First-principles data

The (100) surface of Si3CGe2 (I-4m2) (3.6 Å film) was studied in PBEsol, where its surface energy equals 0.90 J/m2.
Within PET-OMAD-S (machine-learned potential), chalcopyrite CuAlS2 (I-42d) is found to have a volume of 18.0 Å³/atom. Measurements on it find a volume of 18.38 Å³/atom (diffraction).
Within LDA, a (010)-oriented surface of ordered NiGe$_{0.5}$Si$_{0.5}$ (P2$_{1}$/m) (10.1 Å film) is found to have a mean distance to the nearest neighbour of 2.250 Å, a distance between the film's outermost nuclei of 8.598 Å and a shortest distance between two atoms of 2.205 Å.
Within LDA, B2 MgAu (Pm-3m) is found to have a density of states within about 0.4 eV of the Fermi level of 0.269 states/eV per atom.
A (100)-oriented surface of ordered InP$_{0.8}$As$_{0.2}$ (Imm2) (4.2 Å film) was studied in RPBE, where its electron affinity equals 3.21 eV.
WMoO4 (Cm) was studied in PBE+D3(BJ), where its lattice constant a equals 10.10 Å, its lattice constant b equals 2.818 Å, its lattice constant c equals 4.881 Å, its density equals 8.330 g/cm³, its mean distance to the nearest neighbour equals 2.029 Å and its β of the conventional cell equals 99.27 °.
A silver-on-titanium substitution (Ag$_{Ti}$) in ordered Hf$_{0.5}$Ti$_{0.5}$Si (Pmc2$_{1}$) (1 in 8) was studied in AM05, where its density of states within about 0.4 eV of the Fermi level equals 0.416 states/eV per atom.
ordered In$_{0.25}$Ga$_{0.75}$Sb (Amm2) was studied in PBEsol+D3, where its formation energy equals -0.10 eV/atom.
Within PBE+D3(BJ), Ba2HF3 (R3m) (remark: doubtful) is found to have a hole mass (harmonic mean over directions) of 5.438 m_e.
The (11-20) surface of TlSbPBr (R3m) (4.0 Å film) was studied in PBEsol, where its mean distance to the nearest neighbour equals 2.692 Å, its distance between the film's outermost nuclei equals 2.373 Å and its shortest distance between two atoms equals 2.441 Å.
The neutral boron vacancy (V$_{B}$) (site 3 of 3) in B2 Mo1 (P6$_{3}$/mmc) (48-atom cell, Mo-rich) was studied in PBE (remark: doubtful), where its formation energy equals 0.04 eV.
Within PBE, Mg2 S6 Se1 Te1 Zn6 (Cm) is found to have a hole mass (harmonic mean over directions) of 0.479 m_e and an energy of mixing from Zn8S6SeTe and Mg8S6SeTe in the Cm structure of 29.25 meV/atom.